Compound & Space group & System & Theory & Remark & Result & observed \\
\hline
Ga1 In1 O8 Sc2 Zn2 & No. 8 & - & PBEsol & - & shear modulus (VRH average) 47.37 GPa; Young's modulus (Voigt–Reuss–Hill average) 129.3 GPa; highest zone-center phonon frequency of the computed cell 719.2 1/cm; mixing enthalpy with respect to R3m ScZnInO$_4$ and R3m ScZnGaO$_4$ -4.227 meV atom⁻¹ & - \\
Cs2TaCl6 & I4/mmm & - & PBE & doubtful: the average over energy may be far from the value at the Fermi level itself, and can even change the other way & average DOS within approximately ±0.4 eV of the Fermi level 0.564 states/eV per atom & - \\
La1 O8 Ta2 Y1 & No. 5 & neutral V$_{O}$ defect (site 4 of 4), periodic cell with 24 atoms & LDA & - & max. displacement of host atoms 0.283 Å & - \\
Na2MoO4 & Fd-3m & neutral O vacancy, 28-atom cell & HSE06 & - & computed largest E$_g$ near the Fermi energy 2.943 eV; computed occupied-unoccupied gap 2.692 eV & undoped Na2MoO4 (Fd-3m): optical gap = 4.57 eV (absorption edge from [F(R)hv]^2 plot, UV-Vis diffuse reflectance) \\
cubic BaZrO3 & Pm-3m & - & SCAN & - & cell volume per atom 14.8 Å3/atom & volume = 14.73 Å³/atom (diffraction) \\
(010)-oriented In1 N4 Sc3 surface & No. 11 & 8.1 Å thin film & SCAN & - & CBM depth below vacuum 3.00 eV & - \\
Ca1 Li4 O14 Pb1 Ta4 & No. 65 & - & PBE & doubtful: it includes the strain energy of another functional's geometry & E$_f$ -2.58 eV/atom & - \\
molybdenum(IV) selenide & - & neutral Mo$_{Se}$ defect in a sheet, with -1% equibiaxial in-plane strain applied to a 36-atom cell & vdW-DF2 & - & computed occupied-unoccupied gap 0.289 eV & - \\